{"compound": "GaP3N6", "space_group": "P-1", "method": "HISS", "band gap calculated with HISS [eV]": 6.28, "computed HISS minimum direct gap minus fundamental gap [eV]": 0.17}
{"compound": "rhombohedral yttrium copper scandium sulfide (YCu3Sc2S6)", "space_group": "R3", "method": "HISS", "band gap calculated with HISS [eV]": 2.51, "computed HISS minimum direct gap minus fundamental gap [eV]": 0.51}
{"compound": "stannite-type Cu2ZnSiSe4", "method": "HISS", "band gap calculated with HISS [eV]": 2.04, "computed HISS minimum direct gap minus fundamental gap [eV]": 0.00, "measured": "Cu2ZnSiSe4 (Pmn21): band gap 2.35 eV (roughly, a direct gap, at room temperature, by electrolyte electroreflectance, on a single crystal)"}
{"compound": "Li4LuSc3C2O4", "space_group": "R-3m", "method": "HISS", "band gap calculated with HISS [eV]": 1.66, "computed HISS minimum direct gap minus fundamental gap [eV]": 0.00}
{"compound": "cubic SiC7", "space_group": "P-43m", "method": "HISS", "band gap calculated with HISS [eV]": 4.41, "computed HISS minimum direct gap minus fundamental gap [eV]": 0.24}